Calculated properties

* ordered Mg0.2Cd0.8S [R3m]: r2SCAN+rVV10 calculated electronic band gap 1.8 eV
* indium monotelluride-II, (111) in-plane biaxial strain of -1.2%: DFT-r2SCAN calculated electronic band gap 0.0 eV [observed: unstrained InTe (I4/mcm): band gap = 0.22 eV (polycrystal, optical absorption)]
* Tl2HSeBr [P2_1/m]: DFT-r2SCAN calculated electronic band gap 2.0 eV
* RbK2NaBr4 [P2/m]: HSE12s calculated electronic band gap 5.4 eV
* titanium(IV) chloride (TiCl4) [I-42m]: PBEsol0 calculated electronic band gap 5.5 eV
* BaCaSbF [P4/nmm]: DD-PBE0 calculated electronic band gap 2.1 eV
* cubic tantalum carbide, (110) in-plane biaxial strain of +1.6%: HSE03+SOC calculated electronic band gap 0.0 eV
* Hg6ZnS2Se5 [R3m]: DFT (LDA) calculated electronic band gap 0.0 eV
* Ti3Se2S4 [C2/m]: HISS (remark: doubtful) calculated electronic band gap 0.7 eV
* Ga2Al3P3As2 [R3m], +0.5% biaxial strain in the (0001) plane: HSEsol calculated electronic band gap 1.8 eV
* SnGe3Se2Te2 [Cm]: DFT-PBEsol (remark: doubtful: the gap is so narrow that the bands may be crossed or inverted) calculated electronic band gap 0.1 eV
* HfSSe [P3m1], (0001) in-plane biaxial strain of -3%: evGW@r2SCAN calculated electronic band gap 1.3 eV
* Ca5AsP7 [Cm]: LAK calculated electronic band gap 1.6 eV
* Ag3AuSn2 [P-3m1], on the lattice of Pd3AuSn2: MS0 calculated electronic band gap 0.0 eV
* Sr3Sb2O8 [R-3m]: DFT-PBEsol calculated electronic band gap 2.7 eV
* ordered Ga0.5Al0.5N [I-42d], (001) in-plane biaxial strain of -2.25%: DD-r2SCANH calculated electronic band gap 5.0 eV